Computed values

With DFT-PBE, we obtain for the W2GeSi3 (010) surface [Amm2] (9.2 Å film) a work function Φ of 4.4 eV.
Calculations on Nb2C [P-3m1] with DFT-PBE yield a V/N of 14 Å³ per atom.
Calculations on Cu [Fm-3m] with PET-OMat-S (machine-learned potential) yield a B_0 of 145 GPa. In the lab, it shows a bulk modulus of 139 GPa (fcc, synchrotron powder XRD under pressure).
Calculations on the (100) surface of Ge3Si2C [Imm2] (3.6 Å film) with DFT (LDA) yield an electron affinity of 4.4 eV.
With DFT-PBE, we obtain for Nb3VC2N2 [P-6m2] a V/N of 12 Å³ per atom.
With PET-OMat-S (machine-learned potential), we obtain for Pt6CoNiSi8 (platinum cobalt nickel silicide) [Cm] an enthalpy of formation of -0.6 eV/atom.
Calculations on YMnSi (yttrium manganese silicide) [P4/nmm] with DFT-PBEsol yield a total magnetic moment per atom of 0.6 μB/atom.
With WC, we obtain for the (100) face of SrPd2As2 (strontium palladium arsenide) [P4/nmm] (6.7 Å film) (remark: doubtful: it includes the strain energy of another functional's geometry) a surface energy σ of 1.0 J/m^2.
With DFT-PBEsol, we obtain for the (010) face of Ta2O5 (tantalum oxide) [Cmmm] (13.0 Å film) an E_vac − E_VBM of 5.6 eV.
With RPBE, we obtain for RbHgF3 (rubidium mercury fluoride) [Pm-3m] a B_0 of 54 GPa.
Calculations on rh-In2O3 with DFT-r2SCAN (remark: doubtful: it includes the strain energy of another functional's geometry) yield an enthalpy of formation of -1.9 eV/atom. In the lab, In2O3 (R-3c) shows a formation enthalpy of -925.92 kJ/mol, or -1.9193 eV/atom (α, 298 K).
Calculations on the (110) surface of SnS2 [I-42d] (8.7 Å film) with PBE+D3 (remark: doubtful: it includes the strain energy of another functional's geometry) yield a surface energy σ of 0.7 J/m^2.
With PBEsol+D3, we obtain for the cubic AlSb (110) surface (10.9 Å film) a calculated energy gap of 0.4 eV. In experiments on bulk AlSb (F-43m), the band gap is 1.58 eV (indirect).
Calculations on intermetallic ThSc [P4/mmm] with DFT (LDA) (remark: doubtful: the cell and its end members may not have kept one structure) yield a mixing energy relative to Th and Sc in the Fm-3m structure of 6.837 meV atom⁻¹.
With PET-OMat-S (machine-learned potential), we obtain for a Bi atom occupying a Ge lattice site (Bi_Ge) in Sn2CGe [P3m1] (1 in 9) a substitution energy of 1.0 eV.
Calculations on a neutral S interstitial in ScNbS2Se2 [P3m1] (24-atom cell) with PBE+D3(BJ) yield a near-Fermi-level density of states (DOS, window half-width ≈ 0.4 eV) of 0.349 states/eV per atom.
Calculations on the (001) face of Ta3N5 (tantalum nitride) [Cmcm] (15.5 Å film) with DFT-PBE yield a surface energy σ of 1.6 J/m^2.
Calculations on a C atom occupying a N lattice site (C_N) (site 3 of 5) in Sc3InN4 (scandium indium nitride) [Pmmm] (1 in 16) with DFT-PBEsol (remark: doubtful) yield a total magnetization of the cell of 0.415 μ_B and a largest on-site spin moment of 0.123 μ_B.
Calculations on the cubic Mn3Ga (110) surface [Fm-3m] (6.0 Å film) with DFT-PBEsol (remark: not the ground state; doubtful) yield a mean nearest-neighbor separation of 2.428 Å, a film thickness measured between the outermost atomic centers of 4.949 Å and a shortest interatomic distance d_min of 2.391 Å.
With DFT-PBEsol, we obtain for a neutral Li-site vacancy (V_Li) (site 1 of 2) in Li2TaSbO6 [R3] (40-atom cell) a calculated widest band gap in the vicinity of the Fermi level of 3.064 eV and a calculated gap between the highest occupied and lowest unoccupied levels of 0.000 eV.
With SCAN, we obtain for a Nb atom occupying a Cr lattice site (Nb_Cr) in Cr3Si (chromium silicide) [Pm-3n] (16.7% Nb) a near-Fermi-level density of states (DOS, window half-width ≈ 0.4 eV) of 0.624 states/eV per atom.
With DFT-PBE, we obtain for B1 LiBr a calculated widest band gap in the vicinity of the Fermi level of 4.903 eV and a calculated gap between the highest occupied and lowest unoccupied levels of 4.903 eV. Measurements on LiBr (Fm-3m) find an optical gap of 7.2 eV (lowest absorption peak).
With DFT-PBE, we obtain for a neutral Ta vacancy in Ta2SiGe [Imm2] (32-atom cell) a near-Fermi-level density of states (DOS, window half-width ≈ 0.4 eV) of 0.493 states/eV per atom.
Calculations on a neutral O-site vacancy (v_O) (3-fold site) in thortveitite-type Mn2V2O7 (33-atom cell, from the pure elements) with DFT-PBE yield a ΔE_f of 4.3 eV.